Simulation summary

MnBiSbTe4, sheet by WC → ionization potential 4.45 eV
Fe2 Mn1 Ni3 in P2/m by PBE → energy of formation -0.03 eV per atom
Cs1 F6 Mn1 Rb1 in F-43m by PBEsol → energy of formation -2.73 eV per atom
C1 Cd1 Se1 Zr1 in P3m1, uniaxial strain ∥ [0001]: -1% by PBE → mean transverse strain 0.150 %
1T-tin diselenide, biaxially strained by +1% in the (0001) plane by PBE+D3(BJ) → strain normal to the (0001) plane -1.196 %
F3 Mg1 N3 Pt3 in Pm, -3% (001) biaxial strain, out-of-plane dimension fixed by PBE → mean distance to the nearest neighbour 1.900 Å, shortest distance from Pt to its first shell of neighbours 1.812 Å, longest distance from Pt to its first shell of neighbours 2.081 Å
gold in Im-3m by PBE+rVV10L → density of states within about 0.2 eV of the Fermi level 0.289 states/eV per atom, mean Fermi velocity 13.84 10⁵ m/s
N1 Ti1 W1 in Cm by WC → density of states within about 0.2 eV of the Fermi level 0.374 states/eV per atom
Ge1 Hf2 O6 in P-3m1 by MACE-MPA-0 (machine-learned potential) (remark: without LO-TO splitting) → top optical phonon 594 cm⁻¹
BaSnN3 in Pm-3m by PW91 → density of states within about 0.2 eV of the Fermi level 1.206 states/eV per atom
Sn2GeSiO8 in C2/m by SevenNet-l3i5 (machine-learned potential) → shear modulus (Hill average) 102.9 GPa, Young's modulus (Hill average) 259.9 GPa, highest zone-centre vibration of the computed cell 812.6 cm⁻¹, energy relative to the P2/m order -10.86 meV/atom, Poisson's ratio (Hill average) 0.263, longitudinal speed of sound in a polycrystal 7.273 km/s
In3 Sr1 in P63/mmc by PET-MAD-S 1.6 (machine-learned potential) → volume 28.8 Å³ per atom
monoclinic ZrO2 in P21/c, -3% biaxial strain in the (001) plane by PBEsol → lattice constant a 4.974 Å, lattice constant b 5.056 Å, lattice constant c 5.451 Å, density 6.039 g/cm³, mean distance to the nearest neighbour 2.039 Å, shortest distance from Zr to its first shell of neighbours 2.000 Å [experimental value: ZrO2 (P21/c): a = 5.147, b = 5.205, c = 5.319 Å (powder XRD, on the paper's own axes); unstrained ZrO2 (baddeleyite, P21/c): density 5.73 g/cm³ (single crystal, approximate, natural mineral)]
rhombohedral tricalcium silicate by rigid-ion Morse (force field) → volume 14.0 Å³ per atom [experimental value: volume 13.10 Å³/atom (diffraction)]
Ga1 In1 N2 in R3m, biaxially strained by +2.25% in the (0001) plane by GFN1-xTB (tight binding) → energy relative to the unstrained cell 7.385 meV/atom, mean in-plane stress, positive in tension 3.368 GPa
α-quartz germania, biaxially strained by +0.75% in the (11-20) plane by PBE → strain normal to the (11-20) plane -0.561 %